Q: What does HSEsol give for LiBe2GaTe4 in I-42m?
A: The volume is 25 Å³ per atom.

Task: estimate the DFT-HSE06 result for ZnAs2 in I4122.
Answer: volume 22 Å³ per atom
When ZnAs2 (P21/c) is measured, the volume is 23.29 Å³/atom (diffraction).

Task: estimate the DFT-r2SCAN result for PdAs2 in Pa-3.
Answer: volume 18 Å³ per atom
Experimentally, it has a volume of 17.81 Å³/atom (diffraction).

Q: What does DFT-r2SCAN give for Ba5Nd3F19 in R3m?
A: The volume is 16 Å³ per atom.

Q: What does r2SCANh give for CuTa3O8 in C2/c?
A: The volume is 12 Å³ per atom.

Task: estimate the DFT-r2SCAN result for RbLiScIn3Te6 in R3m.
Answer: volume 31 Å³ per atom

Task: estimate the DFT-r2SCAN result for BN in P63/mmc.
Answer: volume 9 Å³ per atom
In the lab, it shows a volume of 9.04 Å³/atom (diffraction).

Task: estimate the DFT-r2SCAN result for ordered Hg0.5Zn0.5S in I-42d.
Answer: volume 22 Å³ per atom

Task: estimate the DFT-r2SCAN result for Sr2Rh3Ir2B4 in Fddd.
Answer: volume 14 Å³ per atom

Task: estimate the DFT-r2SCAN result for TaW4SiB2 in I4/mcm.
Answer: volume 13 Å³ per atom

Task: estimate the DFT-HSE06 result for ordered In0.125Ga0.875N in P3m1.
Answer: volume 12 Å³ per atom

Task: estimate the DFT-r2SCAN result for PbZn2Pt2O8 in Pnnm.
Answer: volume 12 Å³ per atom

Q: What does DFT-r2SCAN give for Ta2PbC in P63/mmc?
A: The volume is 16 Å³ per atom.

Q: What does DFT-r2SCAN give for K3NaSn in I-43m?
A: The volume is 57 Å³ per atom.

Q: What does r2SCAN+rVV10 give for Zn7(CN2)6(OH)F in Imm2?
A: The volume is 13 Å³ per atom.

Task: estimate the DFT-r2SCAN result for LaMg4Pd in Pmma.
Answer: volume 24 Å³ per atom